First-principles data

With LDA+U, we obtain for SiVN2F2 [#6] a largest spin moment on one atom of 1.021 μB.

With r²SCAN+rVV10, we obtain for CdCl2-type cobalt dichloride (uniaxially strained by -0.8% along [11-20]) a largest spin moment on one atom of 2.615 μB. Experimentally, unstrained CoCl2 (rhombohedral, R-3m) has an ordered moment of 3.1 μB (for Co, neutron diffraction).

Calculations on YHgV3O8 [Cmc21] with PBE+U yield a largest spin moment on one atom of 1.870 μB.

Calculations on TiBiSc2O6 [#155] (under an applied pressure of 6 GPa) with DFT (PBE) yield a largest spin moment on one atom of 0.287 μB.

Calculations on Li4CoF7 [#216] (biaxially strained by -0.75% in the (001) plane) with DFT (PBE) yield a largest spin moment on one atom of 3.127 μB.

With DFT (PBE), we obtain for ZrV6Sb6 [#191] a largest spin moment on one atom of 0.000 μB.

With DFT (PBEsol), we obtain for CuFeF4 [#65] a largest spin moment on one atom of 3.630 μB.

With DFT (PBEsol), we obtain for KCoF3 [P4/mmm] a largest spin moment on one atom of 2.633 μB. Measurements on it find an ordered moment of 3.33 μB (powder, for Co, neutron diffraction).

Calculations on Pb2HfMnO6 [#99] with DFT (r2SCAN) yield a largest spin moment on one atom of 2.890 μB.

Calculations on NiVAsO6 [#9] with BLYP+U yield a largest spin moment on one atom of 1.801 μB.

Calculations on a 2D sheet of SnGeRhVTe6 with hybrid DFT (HSE06) yield a largest spin moment on one atom of 2.000 μB.

With DFT (LDA), we obtain for iron orthotantalate [#35] (remark: not the ground state) a largest spin moment on one atom of 3.844 μB. When FeTaO4 (P42/mnm) is measured, the ordered moment is 2.96 μB (for Fe, 77 K).

With DFT (PBEsol), we obtain for Eu3FeO [#221] (biaxially strained by -3% in the (110) plane) a largest spin moment on one atom of 6.641 μB.

With TPSS, we obtain for La2FeAlO6 [P4/mmm] (at 6 GPa) (remark: doubtful) a largest spin moment on one atom of 2.030 μB.

With DFT (PBE), we obtain for La2Ni5Si4 [Fmmm] a largest spin moment on one atom of 0.000 μB.

With DFT (PBE), we obtain for Mn2OS [#11] (biaxially strained by -2.4% in the (100) plane) a largest spin moment on one atom of 4.043 μB.

Calculations on Cs2RbCoO3 [P213] with DFT (r2SCAN) yield a largest spin moment on one atom of 2.800 μB.

With DFT (r2SCAN), we obtain for CoCaCr4O8 [F-43m] (remark: not the ground state) a largest spin moment on one atom of 2.921 μB.

Calculations on FePO4 [Cmcm] with hybrid DFT (HSE06) (remark: not the ground state) yield a largest spin moment on one atom of 4.279 μB. When FePO4 (Pnma) is measured, the ordered moment is 4.15 μB (for Fe, at 2 K, by neutron diffraction, on a powder).

With DFT (r2SCAN), we obtain for CaMnF2I2 [#166] a largest spin moment on one atom of 4.552 μB.

With DFT (r2SCAN), we obtain for Rb2Co6O7 [#58] a largest spin moment on one atom of 2.560 μB.

Calculations on Fe7Co3Pd3Ni [#99] (biaxially strained by +3.6% in the (001) plane) with DFT (PBE) yield a largest spin moment on one atom of 3.067 μB, an energy relative to the unstrained cell of 10.62 meV/atom and a mean in-plane stress, positive in tension of 2.913 GPa.

Calculations on GdGa3O6 [#8] (biaxially strained by +1.2% in the (001) plane) with DFT (PBE) yield a largest spin moment on one atom of 6.764 μB, an energy relative to the unstrained cell of 2.419 meV/atom and a mean in-plane stress, positive in tension of 2.815 GPa.

Calculations on Na3VSb2Cl2 [#42] with DFT (PBE) yield a largest spin moment on one atom of 1.977 μB.

With HSEsol, we obtain for cubic LaCoO3 [Pm-3m] (at 5 GPa) (remark: doubtful) a largest spin moment on one atom of 0.007 μB.

With HSE03, we obtain for Hf3VO8 [#12] (uniaxially strained by +3% along [010]) a largest spin moment on one atom of 0.824 μB.

Calculations on NaMnAs [#129] with DFT (PBE) yield a largest spin moment on one atom of 3.427 μB. In the lab, it shows an ordered moment of 4.01 μB (PbFCl type, for Mn, extrapolated to 0 K).

Calculations on BiRuLa2O6 [R3] (at 10 GPa) with hybrid DFT (HSE06) yield a largest spin moment on one atom of 0.803 μB.

Calculations on Ni2Ti2O7 [#12] with PBE+U yield a largest spin moment on one atom of 2.120 μB.

Calculations on CsCdMnF6 [#74] with PBE+U yield a largest spin moment on one atom of 3.810 μB.

With WC, we obtain for a sheet of CrI3 (+3% biaxial strain in its plane) a largest spin moment on one atom of 2.805 μB.

With PBE+U, we obtain for Mn3ReO6 [#2] a largest spin moment on one atom of 4.600 μB. Measurements on Mn3ReO6 (P21/c) find an ordered moment of 4.5 μB (for Mn, 10 K, powder neutron diffraction).